Calculated properties

Task: estimate the PBEsol+DMFT result for cubic CoRh3 (Pm-3m) (-1.5% uniaxial strain along [110]).
Answer: largest paramagnetic-state d-shell local moment at long times 0.799 μ_B, maximum equal-time d-shell moment 1.680 μ_B and quasiparticle mass enhancement 1.591

Task: estimate the DFT (r2SCAN) result for In8Al2P8BiSb (Pm) (+1% biaxial strain in the (010) plane).
Answer: cell volume per atom 27.0 Å^3/atom

Q: What does SevenNet-0 (machine-learned potential) give for rhombohedral Al4Ni2PtTi (R3m)?
A: The elastic stiffness coefficient c11 is 202.4 GPa, the elastic stiffness coefficient c12 is 153.9 GPa, the elastic stiffness coefficient c13 is 111.0 GPa, the elastic stiffness coefficient c33 is 169.5 GPa and the elastic stiffness coefficient c44 is -0.48 GPa.

Task: estimate the hybrid DFT (HSE06) result for Co2RuSi2 (R3m).
Answer: DOS within ~0.2 eV of EF 0.251 states/eV per atom, spin polarisation in the vicinity of the Fermi level -18.60 % and maximum spin magnetic moment on a single atom 1.371 μ_B

Task: estimate the DFT (PBEsol) result for orthorhombic BiTiTa2 (Cmcm) (on the lattice of Hf2TiBi).
Answer: DOS within ~0.2 eV of EF 0.956 states/eV per atom

Task: estimate the DFT (PBEsol) result for hexagonal NiRu9 (P-6m2).
Answer: formation energy from the elements 0.03 eV per atom

Q: What does hybrid DFT (HSE06) give for tetragonal magnesium metaborate (I4/m) (remark: doubtful)?
A: The harmonic average of the effective mass of holes over crystal directions is 3.658 m_0.

Task: estimate the PET-MAD-S 1.6 (machine-learned potential) result for cubic NiFr2F6 (Fm-3m).
Answer: bulk modulus 30 GPa

Task: estimate the DFT (PBEsol) result for monoclinic Ni3Co4Ru (C2/m).
Answer: cell volume per atom 10.8 Å^3/atom

Q: What does vdW-DF-cx give for monoclinic CoRh (C2/m) (remark: doubtful: it includes the strain energy of another functional's geometry)?
A: The formation energy from the elements is 0.08 eV per atom.

Q: What does DFT (LDA) give for rhombohedral YSiO (R-3m)?
A: The onset of the high-absorption region (α ≥ 10/μm) is 1.674 eV, the spectral reflectance at 589 nm is 37.81 %, the refractive index n (λ = 589 nm) is 3.890, the Im(ñ) at 589 nm is 1.053, the refractive index n (λ = 193 nm) is 1.514 and the Im(ñ) at 193 nm is 1.859.

Task: estimate the DFT (r2SCAN) result for orthorhombic LaAuSbBi (Pmm2) (-3% uniaxial strain along [001], other dimensions held).
Answer: mean distance to the closest neighbouring atom 3.066 Å, d_min(Bi–first shell) 2.961 Å and longest Bi–neighbour distance in the first coordination sphere 3.451 Å

Q: What does SG4 give for Mo (Im-3m)?
A: The DOS within ~0.2 eV of EF is 0.608 states/eV per atom and the Fermi-surface average of vF is 8.016 10⁵ m/s.

Q: What does PET-OMAD-S (machine-learned potential) give for tetragonal InPd5Sb (P4/mmm)?
A: The Hill shear modulus is 51.33 GPa, the Hill-averaged Young's modulus is 138.2 GPa, the elastic stiffness coefficient c11 is 194.8 GPa, the elastic stiffness coefficient c12 is 115.5 GPa, the elastic stiffness coefficient c13 is 133.8 GPa and the elastic stiffness coefficient c33 is 195.5 GPa.

Task: estimate the DFT (r2SCAN) result for tetragonal Ac2CdO4 (I4/mmm).
Answer: formation energy from the elements -2.77 eV per atom

Q: What does r2SCAN+D3(BJ) give for rhombohedral tin(IV) selenide (R-3m)?
A: The Hill shear modulus is 18.43 GPa, the Hill-averaged Young's modulus is 46.11 GPa, the elastic stiffness coefficient c11 is 111.0 GPa, the elastic stiffness coefficient c12 is 27.25 GPa and the elastic stiffness coefficient c13 is 10.85 GPa.

Q: What does PBEsol+DMFT give for AgPd4Sn (F-43m)?
A: The largest paramagnetic-state d-shell local moment at long times is 0.043 μ_B, the maximum equal-time d-shell moment is 0.676 μ_B and the quasiparticle mass enhancement is 1.071.

Q: What does rev-vdW-DF2 give for trigonal ZrSn2SeTe5 (P3m1)?
A: The formation energy from the elements is -0.39 eV per atom.

Task: estimate the r2SCAN+D3(BJ) result for tetragonal Sb2InSn (P4/mmm) (-2% biaxial strain in the (001) plane).
Answer: direction-averaged in-plane stress σip (positive for tension) -3.615 GPa

Task: estimate the r2SCAN+D3(BJ) result for monoclinic C4H6 (C2/m) (-1.5% biaxial strain in the (001) plane) (remark: doubtful).
Answer: harmonic average of the effective mass of holes over crystal directions 1.244 m_0

Task: estimate the DFT (PBEsol) result for Cs3ReO4 (Imm2).
Answer: cell volume per atom 24.3 Å^3/atom

Q: What does mBEEF give for Mn2Al2Si (P-3m1)?
A: The cell volume per atom is 14.2 Å^3/atom.

Q: What does rev-vdW-DF2 give for Cd2SeTe (Amm2)?
A: The DOS within ~0.2 eV of EF is 0.258 states/eV per atom and the Fermi-surface average of vF is 4.811 10⁵ m/s.

Q: What does MACE-MPA-0 (machine-learned potential) give for InGa3BP5 (R3m) (-0.75% biaxial strain in the (11-20) plane)?
A: The strain-induced change in total energy is 1.053 meV atom⁻¹ and the direction-averaged in-plane stress σip (positive for tension) is -1.127 GPa.

Task: estimate the WC result for tetragonal CrBaS2 (P4/nmm) (spins 90° spiral).
Answer: calculated E_gap 0.00 eV

Task: estimate the DFT (PBEsol) result for rhombohedral RuIr3Te8 (R-3).
Answer: cell volume per atom 22.2 Å^3/atom

Q: What does DFT (r2SCAN) give for trigonal WHf2Se3Te3 (P3m1)?
A: The DOS within ~0.2 eV of EF is 0.222 states/eV per atom.

Experimentally, Cu2ZnSnS4 (I-4) at ambient pressure has a volume of 20.02 Å³/atom (293 K, diffraction).
Task: estimate the DFT (r2SCAN) result for Cu2ZnSnS4 (I-4) (at 8 GPa).
Answer: cell volume per atom 18.2 Å^3/atom

Q: What does DFT (PBEsol) give for triclinic C9H8BrNO2 (P-1) (at 4 GPa)?
A: The calculated E_gap is 1.56 eV.

Task: estimate the PET-MAD-S 1.6+D3(BJ) (machine-learned potential) result for triclinic IAtCl2 (P-1).
Answer: bulk modulus 11 GPa

Q: What does DFT (r2SCAN) give for a two-dimensional crystal of ordered Sn0.5Ge0.5Se2?
A: The E_vac − E_VBM is 6.11 eV.

Q: What does r2SCAN+D3(BJ) give for trigonal Sn2Ta2S7Se (P3m1)?
A: The DOS within ~0.4 eV of EF is 0.304 states/eV per atom.